DFT results

formula & symmetry & system & theory & result & experiment \\
\hline
trigonal Sn$_{3}$GeS$_{6}$Se$_{2}$ & P3m1 & - & hybrid DFT (HSE06) & theoretical smallest direct gap 1.415 eV & - \\
tetragonal Na$_{2}$RbCsSe$_{2}$ & P4mm & - & DSH & theoretical smallest direct gap 3.963 eV & - \\
Cu2ZnSiS4 & Pmn21 & at 5 GPa & mTASK & theoretical smallest direct gap 2.910 eV & Cu2ZnSiS4 (wurtz-stannite, Pmn21) at ambient pressure: smallest direct gap = 3.32 eV (300 K) \\
rhombohedral TaLaBa$_{2}$O$_{6}$ & R-3 & - & r²SCAN+D3(BJ) & theoretical smallest direct gap 4.320 eV & - \\
rhombohedral HfSi$_{5}$C$_{6}$ & R3 & +3% (0001) biaxial strain & rMS-RPBEl & theoretical smallest direct gap 2.349 eV & - \\
monoclinic SiO$_{2}$ & Cc & -0.8% (010) biaxial strain & mBEEF & theoretical smallest direct gap 6.302 eV & unstrained SiO2 (P42/mnm): optical gap = 8.75 eV (single crystal, 290 K, optical absorption threshold) \\
tetragonal Al$_{3}$AgSb$_{2}$Te$_{2}$ & P-4m2 & - & hybrid DFT (HSE06) & theoretical smallest direct gap 1.559 eV & - \\
hexagonal CuBa$_{2}$LiP$_{2}$ & P-6m2 & - & hybrid DFT (HSE06) & theoretical smallest direct gap 1.216 eV; harmonic average of the effective mass of holes over crystal directions 0.237 m0 & - \\
hexagonal Ca$_{4}$N$_{2}$ClI & P-6m2 & [11-20] axis strained uniaxially by -2% & hybrid DFT (HSE06) & theoretical smallest direct gap 3.417 eV; ΔE vs. the undeformed cell 3.076 meV/atom; axial stress under uniaxial loading (tensile positive) -2.394 GPa & - \\
orthorhombic Ta$_{2}$O$_{5}$ & Pmmn & under biaxial strain of -3% in the (001) plane, other dimensions fixed & HSE03 & theoretical smallest direct gap 4.573 eV & unstrained Ta2O5 (Amm2): band gap = 4.0 eV (powder, diffuse reflectance) \\
cinnabar (HgS) & P3221 & -4.5% biaxial strain in the (10-10) plane & HSE06+D3(BJ) & theoretical smallest direct gap 2.127 eV & unstrained HgS (α (cinnabar, hexagonal), P3121): band gap = 2.0 eV \\
rhombohedral AlSc$_{3}$Mg$_{2}$O$_{8}$ & R-3m & - & r²SCAN+D3(BJ) & theoretical smallest direct gap 4.806 eV & - \\
K2NiF4-type ZrBa$_{2}$O$_{4}$ & - & -1.5% (001) biaxial strain & RS-DDH+SOC & theoretical smallest direct gap 5.571 eV & - \\
NiPbO3 & R-3 & - & HSEsol & theoretical smallest direct gap 1.976 eV; arithmetic mean of the Voigt and Reuss shear moduli 21.65 GPa; modulus of elasticity (Hill average) 52.42 GPa; C$_{11}$ 167.3 GPa; C$_{12}$ 50.36 GPa; C$_{13}$ 6.93 GPa & - \\
AlScIn2N4 & Cmmm & - & hybrid DFT (HSE06) & theoretical smallest direct gap 2.223 eV & - \\
CsAcTeSe & R3m & -1% uniaxial strain along [11-20] & hybrid DFT (HSE06) & theoretical smallest direct gap 3.017 eV & - \\